First-principles data

PET-OMat-S (machine-learned potential) run on AgAlCo [P3m1, #156] finished: atomic volume = 14 A^3/atom
MACE-MPA-0 (machine-learned potential) run on CaCr2PAs [I4mm] (remark: doubtful: it relaxed to a cell whose proportions differ from the given one's by over 8%) finished: atomic volume = 17 A^3/atom
r²SCAN run on Ba2TiTaO6 [P4/mmm], +0.8% uniaxial strain along [001] finished: atomic volume = 13 A^3/atom
rigid-ion Morse (force field) run on O₄SiTi [P2/c, #13], at 4 GPa finished: atomic volume = 10 A^3/atom
GGA-PBEsol run on In7AlP3Sb5 [P3m1], +2.4% biaxial strain in the (0001) plane finished: atomic volume = 31 A^3/atom
PET-MAD-S 1.6 (machine-learned potential) run on F₄PbSr [R3̄m, #166] finished: atomic volume = 17 A^3/atom
GGA-PBEsol run on B₄CdSn [Pmmm, #47] finished: atomic volume = 11 A^3/atom
GGA-PBEsol run on CCrNTi [Cm, #8], +1.2% biaxial strain in the (001) plane finished: atomic volume = 9 A^3/atom
PET-MAD-S 1.6 (machine-learned potential) run on CNb₂Si [R3̄m, #166] finished: atomic volume = 14 A^3/atom
GGA-PBEsol run on Ge₄SnTe₅ [I4/mmm, #139], at 6 GPa finished: atomic volume = 26 A^3/atom
GGA-PBE run on C₅NbTa₂Ti₂ [Imm2, #44] finished: atomic volume = 11 A^3/atom
SevenNet-l3i5 (machine-learned potential) run on HfO₄Zr [I4₁/a, #88], -0.5% uniaxial strain along [001] finished: atomic volume = 11 A^3/atom
PBE+U run on FFeO [P4₂/m, #84] finished: atomic volume = 11 A^3/atom
GGA-PBE run on O₅Ta₂ [I4/mmm, #139], at 5 GPa finished: atomic volume = 19 A^3/atom; vs measured: O5Ta2 (Pmmm) at ambient pressure: volume = 12.73 Å³/atom (diffraction)
GGA-PBEsol run on half-Heusler BiLiMg finished: atomic volume = 26 A^3/atom
PET-OMAD-S (machine-learned potential) run on FScSe₃Zn₂ [P6̄m2, #187], at 2 GPa finished: atomic volume = 17 A^3/atom
PBE+U run on Fe₃InNa₄O₈ [C2/m, #12] finished: atomic volume = 12 A^3/atom
MACE-MPA-0 (machine-learned potential) run on Ge₂SeSn₂Te₃ [P4/mmm, #123] finished: atomic volume = 29 A^3/atom
GGA-PBE run on otavite (CCdO₃) finished: atomic volume = 12 A^3/atom; vs measured: volume = 11.39 Å³/atom (diffraction)
MACE-MPA-0 (machine-learned potential) run on wurtzite AlP [P63mc], +2% biaxial strain in the (0001) plane finished: atomic volume = 21 A^3/atom
SevenNet-0 (machine-learned potential) run on BeMgO₂ [P3m1, #156], +1.5% uniaxial strain along [1-100] finished: atomic volume = 10 A^3/atom
LDA run on baddeleyite-type NOTa, +1.6% biaxial strain in the (010) plane finished: atomic volume = 11 A^3/atom; vs measured: unstrained NOTa (P21/c): volume = 10.76 Å³/atom (diffraction)
r2SCAN+rVV10 run on HfO₆SnSr₂ [P4/mmm, #123] finished: atomic volume = 14 A^3/atom
PET-MAD-S 1.6 (machine-learned potential) run on HfNbSe₄ [R3̄m, #166], at 6 GPa finished: atomic volume = 20 A^3/atom